First-principles data

With HSE06@PBE, we obtain for a two-dimensional crystal of ordered MoS1.5Se0.5 (-1.2% biaxial strain in its plane) (remark: doubtful) an IP of 6.05 eV.
With DFT (PBE), we obtain for Ni6PtFe (space group No. 225) (+1% biaxial strain in the (111) plane) a magnetic moment of 0.87 Bohr magnetons per atom.
Calculations on Sc2GaAlS5O (space group Cm) with DFT (PBEsol) yield an elastic-constant Debye temperature TD of 421.4 K.
With DFT (PBEsol), we obtain for Sn2Pd2CuAg3 (space group No. 6) a volume per atom of 16.5 Å³ per atom.
Calculations on rhombohedral BaTiO3 (space group R3m) (+3% uniaxial strain along [0001]) with PW91 yield a me* of 1.28 mₑ. In the lab, BaTiO3 (P4mm) shows an electron mass of 6.5 m_e (n-type).
With DFT (PBEsol), we obtain for WTiSi4 (space group No. 22) (+1.6% biaxial strain in the (001) plane, other dimensions held) an average nearest-neighbour interatomic distance of 2.517 Å, a minimum first-shell distance around Ti of 2.556 Å and a largest Ti–ligand distance in the first coordination shell of 3.208 Å.
Calculations on MgNaAs (space group No. 129) (+2.4% biaxial strain in the (001) plane) with DFT (PBE) yield an a-axis lattice constant of 4.525 Å, a unit-cell parameter c of 7.066 Å, a volumetric mass density of 2.805 g/cm^3, an average nearest-neighbour interatomic distance of 2.802 Å, a minimum first-shell distance around Mg of 2.720 Å and a largest Mg–ligand distance in the first coordination shell of 2.720 Å. Measurements on unstrained MgNaAs (P4/nmm) find a = 4.417, c = 7.13 Å (diffraction).
Calculations on ScAlN2 (space group P4/mmm) with PET-OMAD-S (machine-learned potential) yield a volume per atom of 9.9 Å³ per atom.